Calculations on Mo2SnC (P-6m2) (on the lattice of Mo2GaC) with r2SCAN yield a calculated E_g of 0.00 eV. With PET-MAD-S 1.6 (machine-learned potential), we obtain for ordered CdS₀.₂Se₀.₆Te₀.₂ (No. 160) ([11-20] axis strained uniaxially by +1.2%) an average volume per atom of 29.4 Å³ per atom. With r2SCAN, we obtain for Rb₂Sc₂F₄BrCl₃ (No. 107) a calculated E_g of 4.44 eV. With r2SCAN, we obtain for scheelite CaWO₄ ([001] axis strained uniaxially by -3%) an average volume per atom of 12.8 Å³ per atom. Measurements on unstrained CaWO4 (I41/a) find a volume of 13.04 Å³/atom (298 K, diffraction). With PBEsol, we obtain for Sc₂IrPd (No. 65) an average volume per atom of 16.8 Å³ per atom. Calculations on RuBiSe (No. 14) with r2SCAN yield an average volume per atom of 21.2 Å³ per atom. With PBEsol, we obtain for 27R-SiC (R3m) (+2% uniaxial strain along [0001], other dimensions held) a total energy per atom referenced to zero strain of 6.825 meV per atom and a longitudinal stress in uniaxial tension (+) or compression (−) of 10.42 GPa. Calculations on ordered In₀.₆Al₀.₄P₀.₄As₀.₆ (No. 44) with PBEsol yield a reciprocal of the direction-averaged inverse hole effective mass of 0.141 mₑ, a G_H of 33.29 GPa, an E_Hill of 85.62 GPa, a Poisson's ratio (Hill) of 0.286 and an empirical Vickers hardness estimate of 5.027 GPa.